Simulation summary

| Compound | Space group | Case | Functional | Remark | Result | expt. |
|---|---|---|---|---|---|---|
| MoReS2Se2 | P-6m2 | under biaxial strain of +1.5% in the (0001) plane, other dimensions fixed | LDA | - | density of states within about 0.2 eV of the Fermi level 0.599 states/eV per atom | - |
| WC-type MoN | - | -3% biaxial strain parallel to (10-10) | r2SCAN | - | density of states within about 0.2 eV of the Fermi level 0.505 states/eV per atom; mean Fermi velocity 6.585 10⁵ m/s; energy relative to the unstrained cell 47.79 meV/atom; mean in-plane stress, positive in tension -26.54 GPa | - |
| MgZr2N3Br | P4/mmm | on the lattice of MgZr2N3I | r2SCAN | - | density of states within about 0.2 eV of the Fermi level 0.221 states/eV per atom; shear modulus (Hill average) 53.11 GPa; Young's modulus (Hill average) 129.4 GPa; elastic constant C11 304.8 GPa; elastic constant C12 83.19 GPa; elastic constant C13 20.83 GPa | - |
| HfWAlC | P-6m2 | - | PBEsol | - | density of states within about 0.2 eV of the Fermi level 0.531 states/eV per atom | - |
| ordered In0.5Ga0.5Bi | P-4m2 | - | PBEsol | doubtful | density of states within about 0.2 eV of the Fermi level 0.115 states/eV per atom | - |
| NbMoRuCo | Pmmm | - | PBE | - | density of states within about 0.2 eV of the Fermi level 1.067 states/eV per atom; mean Fermi velocity 4.493 10⁵ m/s | - |
| AuCu3-type YIn3 | Pm-3m | - | PBEsol | - | density of states within about 0.2 eV of the Fermi level 0.443 states/eV per atom; mean Fermi velocity 7.242 10⁵ m/s; shear modulus (Hill average) 30.63 GPa; Young's modulus (Hill average) 79.05 GPa; elastic constant C11 100.5 GPa; elastic constant C12 44.06 GPa | - |
| AuNi3In2 | P-6m2 | - | PBEsol | doubtful | density of states within about 0.2 eV of the Fermi level 0.541 states/eV per atom | - |
| CuZr | Cmcm | +2% uniaxial strain along [001] | PBEsol | - | density of states within about 0.2 eV of the Fermi level 0.962 states/eV per atom; mean Fermi velocity 2.345 10⁵ m/s; energy relative to the unstrained cell 2.786 meV/atom; uniaxial stress, positive in tension 2.735 GPa | - |
| TaGeSi | P3212 | under biaxial strain of +2% in the (11-20) plane, other dimensions fixed | PBEsol | - | density of states within about 0.2 eV of the Fermi level 0.404 states/eV per atom; energy relative to the unstrained cell 16.79 meV/atom; mean in-plane stress, positive in tension 8.612 GPa | - |
| In2AuSn | P3m1 | - | PBEsol | - | density of states within about 0.2 eV of the Fermi level 0.486 states/eV per atom | - |
| Ca2TaSnO6 | P4/mmm | under 2.5 GPa | r2SCAN+rVV10 | - | density of states within about 0.2 eV of the Fermi level 0.252 states/eV per atom | - |
| HfMoSi | F-43m | in the HfCoSi lattice | PBEsol | doubtful | density of states within about 0.2 eV of the Fermi level 0.410 states/eV per atom | - |
| ordered Sn0.25Ge0.75 | P-4m2 | +1% biaxial strain parallel to (100) | PBE | - | density of states within about 0.2 eV of the Fermi level 0.074 states/eV per atom; energy relative to the unstrained cell 1.895 meV/atom; mean in-plane stress, positive in tension 1.093 GPa | - |
| KPb2SbF2 | P-6m2 | under 2 GPa | LAK | - | density of states within about 0.2 eV of the Fermi level 0.116 states/eV per atom | - |
| WReTe4 | P-6m2 | - | r2SCAN | - | density of states within about 0.2 eV of the Fermi level 0.458 states/eV per atom | - |
| SrCaTiFeO6 | F-43m | in the SrCaZrFeO6 lattice | PBE | doubtful | density of states within about 0.2 eV of the Fermi level 0.377 states/eV per atom; spin polarisation near the Fermi level -8.62 %; largest spin moment on one atom 2.650 μB | - |
| T′-La2PdO4 | I4/mmm | - | SCAN | doubtful | density of states within about 0.2 eV of the Fermi level 0.229 states/eV per atom | - |
| PtPdSi2 | P21/m | - | LDA | - | density of states within about 0.2 eV of the Fermi level 0.237 states/eV per atom | - |
| Cd3In | R-3m | - | PBEsol | - | density of states within about 0.2 eV of the Fermi level 0.347 states/eV per atom; mean Fermi velocity 10.25 10⁵ m/s | - |
| SrAl2Si2 | P-3m1 | under 1.5 GPa | PBE | - | density of states within about 0.2 eV of the Fermi level 0.133 states/eV per atom | - |
| Pt3Fe | Cmmm | +4.5% biaxial strain parallel to (001) | PBE | - | density of states within about 0.2 eV of the Fermi level 1.028 states/eV per atom; spin polarisation near the Fermi level -35.88 %; largest spin moment on one atom 3.230 μB | unstrained Pt3Fe (Pm-3m): ordered moment = 3.3 μB (for Fe, neutron diffraction) |
| EuCd2As2 | P-3m1 | - | LDA | doubtful | density of states within about 0.2 eV of the Fermi level 0.269 states/eV per atom; spin polarisation near the Fermi level 82.58 % | - |
| Li2LaGa | Fm-3m | - | r2SCAN | doubtful | density of states within about 0.2 eV of the Fermi level 0.246 states/eV per atom | - |